Calculated properties

- chalcopyrite magnesium silicon phosphide, on the r2SCAN structure: B3LYP theoretical energy band gap 2.64 eV; vs measured: band gap 2.34 eV (chalcopyrite, UV-vis-NIR transmittance)
- disodium octaborate (P2₁/c): MS2 theoretical energy band gap 5.87 eV
- perite PbBiO₂Cl, on the r2SCAN structure: G₀W₀@PBE theoretical energy band gap 3.26 eV; vs measured: optical gap 2.45 eV (at an unstated temperature, by diffuse reflectance, on a powder)
- zircon-type ZrSiO₄, on the r2SCAN structure: HSE06 with spin-orbit coupling theoretical energy band gap 6.45 eV; vs measured: band gap 7.1 eV (estimate from synchrotron-excited luminescence spectra)
- bismuth thiophosphate (Ibca), on the r2SCAN+rVV10 structure: G₀W₀@PBE theoretical energy band gap 2.34 eV
- antifluorite sodium telluride: DFT-HSE06 theoretical energy band gap 2.84 eV
- lithium tungsten oxide-I: r2SCAN+D3 theoretical energy band gap 5.64 eV; vs measured: optical gap 4.1 eV (direct allowed Tauc fit, UV-Vis Kubelka-Munk Tauc plot)
- Cs₂Hg₆S₇ (P4₂nm): B3LYP theoretical energy band gap 1.56 eV; vs measured: band gap 1.65 eV
- BaFe12O19 (P63/mmc), on the r2SCAN+U structure: PBEsol with its own U and V theoretical energy band gap 2.40 eV
- lithium nitrate (R-3c): SCAN theoretical energy band gap 3.64 eV
- corundum-type Ti2O3 (R-3c): vdW-DF2 theoretical energy band gap 0.00 eV; vs measured: band gap 0.1 eV (corundum, approximate, low-temperature insulating phase)
- PbVO₂(SeO₃)F (Pbca), on the r2SCAN structure: TASK theoretical energy band gap 3.37 eV; vs measured: PbVO2(SeO3)F (orthorhombic): band gap 2.69 eV
- monoclinic double perovskite Sr₂InNbO₆: HSE06+D3 theoretical energy band gap 5.48 eV
- CsBi₃Se₅ (Pnma), on the r2SCAN+rVV10 structure: DD-RSH-CAM with r2SCAN's spin-orbit coupling theoretical energy band gap 0.99 eV
- B2 thallous bromide, on the r2SCAN+rVV10 structure: evGW0 theoretical energy band gap 3.41 eV; vs measured: band gap 2.7 eV (CsCl type, approximate)
- β-strontium cyanamide, on the r2SCAN structure: DFT-HSE06 theoretical energy band gap 4.38 eV
- avicennite (thallium sesquioxide): B3LYP theoretical energy band gap 0.42 eV; vs measured: band gap 1.4 eV (degenerate n-type)
- double perovskite cesium sodium iron chloride (Fm-3m), on the r2SCAN+U+rVV10 structure: G₀W₀@r2SCAN+U with spin-orbit coupling theoretical energy band gap 4.29 eV; vs measured: band gap 2.07 eV
- caesium germanium iodide (R3m), on the r2SCAN+rVV10 structure: B3LYP (remark: it relaxed far from the starting structure) theoretical energy band gap 1.56 eV; vs measured: band gap 1.6 eV
- chalcopyrite copper gallium selenide (I-42d), on the r2SCAN structure: B3LYP theoretical energy band gap 1.55 eV; vs measured: band gap 1.7 eV (chalcopyrite)
- tetragonal potassium dioxide (I4/mmm): AM05 theoretical energy band gap 0.00 eV
- RbSn₂Br₅ (I4/mcm), on the r2SCAN+rVV10 structure: QSGW with the vertex theoretical energy band gap 4.37 eV; vs measured: optical gap 3.2 eV (powder, optical spectroscopy)
- zinc-blende gallium(III) phosphide, on the r2SCAN structure: LC-ωPBE theoretical energy band gap 6.57 eV; vs measured: band gap 2.2 eV
- wurtzite cadmium selenide (P6₃mc), on the r2SCAN+rVV10 structure: HSE06, changed by as much as spin-orbit coupling changes the semilocal one theoretical energy band gap 1.47 eV; vs measured: band gap 1.7 eV (hexagonal)
- cubic strontium fluoride: r2SCAN0 theoretical energy band gap 10.22 eV
- rock-salt LiBr (Fm-3m), on the r2SCAN structure: QSGW with the vertex theoretical energy band gap 7.89 eV; vs measured: band gap 7.6 eV (rock salt, mostly low-temperature values)
- Mn2O3 (Pbca): PBE+D3 (remark: D3 may have made this false) theoretical energy band gap 0.23 eV; vs measured: Mn2O3 (ζ, perovskite, P-1): band gap 0.45 eV (direct)
- Ag₆Mo₁₀O₃₃ (P-1): PBE0 (remark: it relaxed far from the starting structure) theoretical energy band gap 4.30 eV
- claudetite (diarsenic trioxide) (P2₁/c): r2SCANh theoretical energy band gap 5.09 eV; vs measured: band gap 4.0 eV (monoclinic)
- AgInTe2 (I-42d): B3LYP theoretical energy band gap 1.03 eV; vs measured: band gap 0.95 eV (photoconductivity)
- melilite-type Sr₂CdGe₂OS₆, on the r2SCAN structure: G₀W₀@HSE06 theoretical energy band gap 4.56 eV; vs measured: band gap 3.62 eV (tetragonal)
- Bi₃O₄Cl (C2/c), on the r2SCAN structure: mBJ theoretical energy band gap 3.49 eV; vs measured: optical gap 2.79 eV (at an unstated temperature, on a powder)